DFT results

Q: What does r²SCAN+rVV10 give for Ba6SeS3Br2 (space group C2/m, No. 12)?
A: The volume is 33.8 Å³/atom.

Q: What does r²SCAN+U give for HfCoSr4O8 (space group Cmmm, No. 65)?
A: The volume is 13.7 Å³/atom.

Task: estimate the r2SCAN meta-GGA result for tricopper silicide (Cu3Si) (space group Pmmn, No. 59).
Answer: volume 11.6 Å³/atom

Q: What does r2SCAN meta-GGA give for PtRu5 (space group Amm2, No. 38)?
A: The volume is 13.8 Å³/atom.

Q: What does r2SCAN meta-GGA give for ZrBaSi2O7 (space group C2, No. 5)?
A: The volume is 13.5 Å³/atom.

Q: What does r2SCAN meta-GGA give for BaGeSi3O9 (space group P-6c2)?
A: The volume is 12.9 Å³/atom.

Task: estimate the r2SCAN meta-GGA result for ZnRu3 (space group P-6m2, No. 187).
Answer: volume 13.6 Å³/atom

Q: What does r²SCAN+rVV10 give for C4H8AgFN8 (space group P-1, No. 2)?
A: The volume is 9.7 Å³/atom.
In experiments on it, the volume is 10.10 Å³/atom (diffraction).

Q: What does r²SCAN+rVV10 give for ScBeKTe3 (space group Cmcm, No. 63)?
A: The volume is 29.3 Å³/atom.

Q: What does r2SCAN meta-GGA give for PdNbZr (space group P4/nmm, No. 129)?
A: The volume is 18.4 Å³/atom.

Q: What does r2SCAN meta-GGA give for HgSnTeO6 (space group P-31c)?
A: The volume is 13.3 Å³/atom.

Q: What does r2SCAN meta-GGA give for PdNb5Ta2 (space group I4/mmm, No. 139)?
A: The volume is 17.5 Å³/atom.

Task: estimate the r2SCAN meta-GGA result for Sr6HoScB6O18 (space group R-3, No. 148).
Answer: volume 12.5 Å³/atom

Q: What does r2SCAN meta-GGA give for Sc5Te (space group Cm, No. 8)?
A: The volume is 24.1 Å³/atom.

Task: estimate the r2SCAN meta-GGA result for BaIr2GaB (space group I4mm).
Answer: volume 20.0 Å³/atom

Q: What does r²SCAN+rVV10 give for Rb6Ta4S25 (space group C2/c)?
A: The volume is 26.7 Å³/atom.
In experiments on it, the volume is 26.71 Å³/atom (200 K, diffraction).

Q: What does r²SCAN+rVV10 give for Ag2SO4F (space group C2, No. 5)?
A: The volume is 12.5 Å³/atom.

Q: What does r2SCAN meta-GGA give for Au4PdMg (space group C2/m, No. 12)?
A: The volume is 16.9 Å³/atom.

Task: estimate the r2SCAN meta-GGA result for In3Pt2PdMg3 (space group P-62m, No. 189).
Answer: volume 18.7 Å³/atom

Task: estimate the r2SCAN meta-GGA result for BaCuB2O5 (space group C2).
Answer: volume 13.2 Å³/atom
As measured, it has a volume of 13.04 Å³/atom (diffraction).

Q: What does r2SCAN meta-GGA give for AuPd2Mn3 (space group P4/mmm, No. 123)?
A: The volume is 15.3 Å³/atom.

Task: estimate the r²SCAN+rVV10 result for TlBrCl4 (space group C2/c, No. 15).
Answer: volume 32.6 Å³/atom

Q: What does r²SCAN+rVV10 give for Mg2HgCdSe4 (space group I-42m)?
A: The volume is 27.3 Å³/atom.

Q: What does r2SCAN meta-GGA give for SnAu6Mg2 (space group C2/m, No. 12)?
A: The volume is 18.1 Å³/atom.

Task: estimate the r2SCAN meta-GGA result for Pt8Ga2Sn (space group C2/m).
Answer: volume 15.7 Å³/atom

Task: estimate the r²SCAN+rVV10 result for C12H26N6O8 (space group P-1, No. 2).
Answer: volume 7.8 Å³/atom
In experiments on C12H26N6O8 (P-1), the volume is 8.24 Å³/atom (100 K, diffraction).

Q: What does r2SCAN meta-GGA give for Ti2Ta6W (space group P-3m1)?
A: The volume is 17.5 Å³/atom.

Q: What does r²SCAN+rVV10 give for MgAgBr3 (space group P-31m, No. 162)?
A: The volume is 26.4 Å³/atom.

Q: What does r²SCAN+rVV10 give for AuPb2Br6 (space group P21/c, No. 14)?
A: The volume is 29.9 Å³/atom.

Q: What does r²SCAN+rVV10 give for MgBr2·9H2O (space group C2/c)?
A: The volume is 9.7 Å³/atom.

Task: estimate the r2SCAN meta-GGA result for Ga3Ru2Ni (space group Cmmm, No. 65).
Answer: volume 13.0 Å³/atom

Q: What does r2SCAN meta-GGA give for In3AuSr4 (space group P4/mmm, No. 123)?
A: The volume is 31.9 Å³/atom.